Y2Fe2Si2C (C2/m) / GGA-PBEsol / mean atomic volume: 15 A^3/atom
tetragonal Fe3Pd4Cu (P4/mmm) / r²SCAN / mean atomic volume: 14 A^3/atom
hexagonal BaZn(BO3)F (P-6) / r2SCAN+rVV10 / mean atomic volume: 13 A^3/atom; vs expt.: volume = 13.59 Å³/atom (diffraction)
tetragonal ScMg2Sn (P4/mmm) / r²SCAN / mean atomic volume: 22 A^3/atom
tetragonal Sr3SiO5 (P4/ncc) / r²SCAN / mean atomic volume: 14 A^3/atom; vs expt.: volume = 14.45 Å³/atom (diffraction)
tetragonal ordered Fe5Ga0.5Al2.5 (I422) / r²SCAN / mean atomic volume: 13 A^3/atom
Ta4Ni3 (P6/mmm) / r²SCAN / mean atomic volume: 15 A^3/atom
rock-salt YBi (Fm-3m) / r²SCAN / mean atomic volume: 32 A^3/atom
orthorhombic Pd3Ge2 (Cmcm) / r2SCAN+rVV10 / mean atomic volume: 16 A^3/atom
orthorhombic Sr3Pd2Au9 (Immm) / r²SCAN / mean atomic volume: 22 A^3/atom
tetragonal SrLa4ON4 (I4/m) / HSE / mean atomic volume: 18 A^3/atom
cubic ordered Zr0.5Ti0.5W2 (F-43m) / r²SCAN / mean atomic volume: 18 A^3/atom